Calculated properties

- CsBa2PBr2 [P-6m2]: RPBE (remark: doubtful) hole mass (harmonic mean over directions) 2.510 m_e
- Sc3Al2N5 [C2/m]: mBJ calculated band gap 1.45 eV
- intermetallic NbMnFe4 [P63mc, #186]: SevenNet-0 (machine-learned potential) bulk modulus 143 GPa
- ordered Hf0.75Zr0.25N [C2/m, #12]: MACE-MPA-0 (machine-learned potential) bulk modulus 271 GPa
- YTeI, sheet: PBEsol (remark: doubtful) electron affinity 4.30 eV
- CdZn3SSe3 [R3m, #160]: LDA mean electron mass 0.10 electron masses
- Be3Ti [R-3m]: PBEsol lattice constant a 4.444 Å, lattice constant c 21.10 Å, density 3.102 g/cm³, mean distance to the nearest neighbour 2.250 Å, shortest distance from Be to its first shell of neighbours 2.134 Å, longest distance from Be to its first shell of neighbours 2.239 Å [experimental value: a = 4.49, c = 21.32 Å (NbBe3 type), density = 3.008 g/cm³ (X-ray density)]
- PtNi3Ge4 [Pm]: PBE shortest distance from Pt to its first shell of neighbours 2.457 Å, longest distance from Pt to its first shell of neighbours 2.913 Å
- AlN [P63/mmc], started as NiAs type: PBEsol (remark: doubtful) birefringence (extraordinary less ordinary index) 0.044
- β-Co: SevenNet-0 (machine-learned potential) shear modulus (Hill average) 56.42 GPa, Young's modulus (Hill average) 146.7 GPa, elastic constant C11 168.6 GPa, elastic constant C12 99.49 GPa, elastic constant C44 78.40 GPa [experimental value: Young's modulus = 199.7 GPa (β (fcc), 298 K), C11 = 225 GPa (298 K), C12 = 160 GPa (298 K), C44 = 92 GPa (298 K); Co (P63/mmc): shear modulus = 76.532 GPa]
- intermetallic TiCu [P4/mmm, #123]: revPBE mean Fermi velocity 2.984 10⁵ m/s, largest spin moment on one atom 0.571 μB
- CdZnSi2O6 [C2/c, #15]: PBEsol energy of formation -2.24 eV per atom
- barium strontium zirconium oxide (BaSrZr2O6) [Amm2, #38], +3% shear strain between [010] and [001]: optB86b-vdW mean electron mass 0.61 electron masses
- cesium sodium manganese hydride (CsNaMnH6) [F-43m, #216]: PET-OMat-S+D3(BJ) (machine-learned potential) lowest optical phonon at the zone centre (negative if imaginary) -268.6 cm⁻¹
- layered perovskite Li2SrTa2O7 [I4/mmm, #139], +2.4% biaxial strain in the (001) plane: PBE (remark: without LO-TO splitting) top optical phonon 778 cm⁻¹
- rutile NbO2 [P42/mnm, #136], at 3 GPa: PBEsol volume 11.5 Å³ per atom [experimental value: NbO2 (I41/a) at ambient pressure: volume = 11.69 Å³/atom (diffraction)]